DFT results

| crystal | space group | method | result | lab value |
|---|---|---|---|---|
| ZnCoF6 | R-3 | r²SCAN+U | antiferromagnetic transition temperature 0.71 K; magnetic transition temperature (MFA) 1.5 K; Curie-Weiss temperature θCW -5.5 K; spin-wave bandwidth 1.8 meV; speed of the fastest magnons 1.2 km s⁻¹; minimum spin-wave velocity 0.17 km s⁻¹ | - |
| BiAlO3 | Pcca | r2SCAN | ratio of bulk to shear moduli (K/G) 1.86; longitudinal speed of sound 4.90 km s⁻¹; transverse elastic wave velocity vt 2.74 km s⁻¹; mean sound speed 3.05 km s⁻¹; Debye temperature (ΘD) 383 K; minimum lattice contribution to the thermal conductivity 1.0 W/m·K | - |
| TlMnBr3 | Pnma | HSE06 | theoretical Eg 3.32 eV | - |
| C15H16Cl2N2Pd | P-1 | r²SCAN+rVV10 | avg. Bader charge (N) -1.15 e; avg. Bader charge (H) 0.09 e; avg. Bader charge (Pd) 0.71 e; avg. Bader charge (C) 0.09 e; avg. Bader charge (Cl) -0.58 e | - |
| ScV2O6 | Cm | r²SCAN+U | second-order elastic constant C46 -24.2 GPa | - |
| NiRh2S2 | Ibam | HSE06 | theoretical Eg 0.00 eV | - |
| Sc10Si3Sb3 | P-62m | r2SCAN | reflectivity at 450 nm 41 %; reflectivity at 550 nm 45 %; reflectivity at 633 nm 48 %; reflectivity at 650 nm 48 % | - |
| Na3CeEr2S6 | C2/m | r2SCAN | ΔHf -2.13 eV per atom | - |
| Ba3Ag | Cmcm | r2SCAN | Ba 5p orbital occupancy per atom 6.0; occupied Ba 5p band centre relative to EF -14.63 eV; Ag 4d orbital occupancy per atom 9.9; occupied Ag 4d band centre relative to EF -4.84 eV | - |
| Dy4GaSbS9 | Aea2 | r2SCAN | volume per atom 21.9 Å³/atom | volume 21.73 Å³/atom (293 K, diffraction) |
| Ba4GeAs4 | P4_2/nmc | r²SCAN+rVV10 | electron band mass 0.63 m0 | - |
| DyTiGe | P4/nmm | r2SCAN | DOS at the Fermi level 0.37 per eV per atom | - |